DFT results

Crystal	Space group	lab value	Theory	Volume per atom [Å3/atom]
niobium iridium boride Nb2IrB2	Pnnm	-	DFT (PBE)	12.1
beryllium indium sulfide BeIn2S4	I-42m	-	DFT (r2SCAN)	22.9
thorium titanium hydride ThTi2H6	R-3m	-	DFT (r2SCAN)	9.0
scandium rhodium arsenide ScRhAs	Pnma	-	DFT (r2SCAN)	16.4
rubidium silver samarium sulfide RbAgSm2S4	Cmcm	-	DFT (PBE)	26.1
CaHfO3	R3c	-	DFT (r2SCAN)	13.0
cobalt indium chromium sulfide CoInCrS4	Imma	-	DFT (r2SCAN)	19.2
Li3RhH6	P21/c	-	DFT (r2SCAN)	7.9
Fe2Mn2Cu2PbS7	C2	-	DFT (r2SCAN)	20.5
erbium zirconium sulfide Er2ZrS5	Pnma	-	DFT (r2SCAN)	20.0
lead niobium oxide Pb3Nb4O13	R3m	-	DFT (r2SCAN)	15.0
MoAcBO6	P1	-	r²SCAN+rVV10	13.4
BaZrB2O6	P21	BaZrB2O6 (R3c): volume 13.07 Å³/atom (diffraction)	DFT (r2SCAN)	11.2
strontium iron tin oxide Sr4Fe3SnO12	R-3	-	r²SCAN+U	11.9
barium platinum hydride BaPtH6	R-3m	-	DFT (r2SCAN)	12.1
MgWO4 (magnesium wolframate)	P6_3mc	MgWO4 (P2/c): volume 10.98 Å³/atom (diffraction)	DFT (PBE)	26.8
ordered MnRh2Se1.5S2.5	Pm	-	DFT (r2SCAN)	18.1
Y-Os-Al compound Y2Os3Al	P6_3/mmc	-	DFT (r2SCAN)	18.1
radium calcium chloride RaCa2Cl6	P-31m	-	r²SCAN+rVV10	32.1
europium palladium telluride EuPdTe	P6_3/mmc	-	DFT (PBE)	25.7
Cr6Ni16Si7	Fm-3m	-	DFT (r2SCAN)	11.6
Tm-Pt-In compound Tm2Pt2In	P4/mbm	-	DFT (PBE)	21.6
gold tin bromide Au2SnBr8	C2/m	-	rev-vdW-DF2	31.8
Ta-Re-Ru compound TaReRu2	Fm-3m	-	DFT (r2SCAN)	15.2